Computed values

[PBE+D3(BJ)] indium aluminum gallium oxide (In₂AlGaO₆) (Cm, monoclinic) (remark: doubtful: it includes the strain energy of another functional's geometry): ΔE_mix vs. Cm InGaO₃ and Cm InAlO₃ = -6.200 meV atom⁻¹
[PET-OMat-S (machine-learned potential)] Si₂CGe (P3m1, trigonal), gallium replacing silicon (3-fold site), 1-in-18 replacement: substitution energy E_sub = -0.84 eV
[SevenNet-0 (machine-learned potential)] pyrite IrO₂ (001) surface, 7.3 Å thin film: E_surf = 1.04 J/m2
[LDA] lead cadmium telluride (PbCdTe₂) (R3m, rhombohedral), sheet, layer count 1: enthalpy of formation = -0.08 eV/atom
[LDA] cadmium mercury zinc telluride (Cd₂HgZnTe₄) (P3m1, trigonal), neutral antisite cadmium on the zinc sublattice, vs. pure elements, 32 atoms/cell (remark: doubtful: it includes the strain energy of another functional's geometry): ΔE_f = -0.20 eV
[BLYP] Ni₂GeSi (010) surface (Pmc2₁, orthorhombic), 11.2 Å thin film: WF = 3.84 eV
[BLYP] Mg₃S₂Se (P3m1, trigonal), indium replacing magnesium (next to 3 S and 1 Se), 1-in-12 replacement (remark: doubtful: the moment doesn't fit the electron count, so bands are partly filled on this k-mesh): cell spin magnetic moment = 0.555 μB, maximum site-projected spin moment = 0.174 μB
[PET-OMat-S (machine-learned potential)] tin silicide (SnSi₅) (Imm2, orthorhombic): mean atomic volume = 22.5 Å³ per atom
[PBE] Mn-Fe-Ni compound MnFe₂Ni₃ (Pmmm, orthorhombic) (remark: doubtful: it includes the strain energy of another functional's geometry): enthalpy of formation = -0.01 eV/atom
[PBE+D3] Ba₃Sr₃PbSnO₂ (P4̄m2, tetragonal): calculated band gap E_g = 0.00 eV
[PBE0@PBE] Li₃Cl₂I (110) surface (I4/mmm, tetragonal), 13.7 Å thin film: ionisation energy = 7.30 eV
[HSE06@PBE] CdCl2-type MgCl₂, selenium replacing chlorine, 6.25% Se doping, +2% biaxial strain in the (0001) plane: calculated largest E_g near the Fermi energy = 3.725 eV, calculated HOMO-LUMO energy gap ΔE_HL = 1.324 eV, cell spin magnetic moment = 1 μB, maximum site-projected spin moment = 0.338 μB [experiment: undoped MgCl2 (R-3m): band gap 7.5 eV (estimated from Cl K X-ray emission and absorption spectra)]
[PET-MAD-S 1.6+D3(BJ) (machine-learned potential)] Bi₂Sb₂SSe₅ (C2/m, monoclinic): Voigt–Reuss–Hill shear modulus = 21.41 GPa, polycrystalline Young's modulus (Hill) = 54.00 GPa, maximum phonon frequency at Γ (simulation cell) = 202.8 cm^-1, ν_VRH = 0.261
[PBEsol] tantalum vanadium carbide (TaVC) (P3m1, trigonal): unit cell dimension a = 2.997 Å, lattice parameter c = 4.700 Å, D_calc = 11.08 g cm⁻³, ⟨d_NN⟩ = 2.079 Å, minimum atomic pair distance r_min = 2.037 Å
[HSE06@PBE] gamma-Y₂Si₂O₇ (010) surface, 5.4 Å thin film: ionisation energy = 7.42 eV
[optB86b-vdW] Bi₃Sb₃Se₄Te₅, neutral antisite selenium on the tellurium sublattice (site 5 of 5) in a sheet, cell size N_atoms = 30 (remark: doubtful): ionisation energy = 5.32 eV
[r²SCAN] indium gallium aluminum antimonide (InGa₂AlSb₄) (R3m, rhombohedral), neutral gallium monovacancy (site 2 of 2), cell size N_atoms = 32: average outward displacement of the defect's nearest neighbors = -0.208 Å, max. displacement of host atoms = 0.320 Å
[PBE] B2 HfCo (110) surface, 8.9 Å thin film: WF = 3.93 eV
[PBEsol] Ga₂NAs (112̄0) surface (R3m, rhombohedral), 5.4 Å thin film: WF = 4.45 eV
[PBEsol] TiWGe₂Si₂ (F222, orthorhombic) (remark: without LO-TO splitting): highest Γ-point phonon frequency = 391 cm^-1
[PBEsol] WP (I41md), (100) surface, 8.0 Å film: E_surf = 2.58 J/m2
[PBE] Nb, neutral nitrogen interstitial defect, cell size N_atoms = 32: density of states within about 0.4 eV of the Fermi energy = 1.176 states/eV per atom
[PBE] Zn₃SSeTe (P3m1, trigonal), neutral antisite tellurium on the sulfur sublattice, cell size N_atoms = 24: calculated largest E_g near the Fermi energy = 0.620 eV, calculated HOMO-LUMO energy gap ΔE_HL = 0.620 eV
[PBE] titanium gallium arsenide (Ti₂GaAs₃) (P6̄m2, hexagonal), beryllium replacing gallium, 1-in-4 replacement: unit cell dimension a = 3.750 Å, lattice parameter c = 8.978 Å, average bond length at the dopant site (6 nearest neighbors) = 2.567 Å, change in average atomic volume = -6.906 %
[PBE] rock-salt SnTe (Fm3̄m, cubic): unit cell dimension a = 6.412 Å, D_calc = 6.205 g cm⁻³, ⟨d_NN⟩ = 3.206 Å, minimum atomic pair distance r_min = 3.206 Å [experiment: a = 6.29 Å (β, cubic), density 6.45 g/cm³ (cubic)]
[PBE] Ca2N (R-3m), (11-20) surface, 7.2 Å film: E_surf = 0.77 J/m2
[SCAN] W2NbReS8, sheet: ionisation energy = 6.05 eV
[HSE06] SnGe₃Se₄ (P2₁/m, monoclinic), sheet, 2-layer stack: calculated band gap E_g = 1.32 eV
[LDA] SnGeSe₂ (Pmc2₁, orthorhombic): enthalpy of formation = -0.32 eV/atom
[PBE] Ru-Ir-Co compound Ru₂IrCo (I4/mmm, tetragonal), (100) surface, 3.7 Å thin film: ⟨d_NN⟩ = 2.441 Å, film thickness measured between the outermost atomic centers = 1.717 Å, minimum atomic pair distance r_min = 2.428 Å
[MACE-MPA-0 (machine-learned potential)] manganese selenide (MnSe) (R3̄m, rhombohedral), phosphorus replacing selenium, 1-in-14 replacement: substitution energy E_sub = 0.46 eV
[PBE+D3(BJ)] YBiTe3 (R3m), I substituting for Te (next to 3 Bi and 3 Y), under +0.8% of biaxial strain in the (0001) plane, 8.33% I: unit cell dimension a = 4.358 Å, lattice parameter c = 30.73 Å, average bond length at the dopant site (6 nearest neighbors) = 3.361 Å, change in average atomic volume = 0.664 %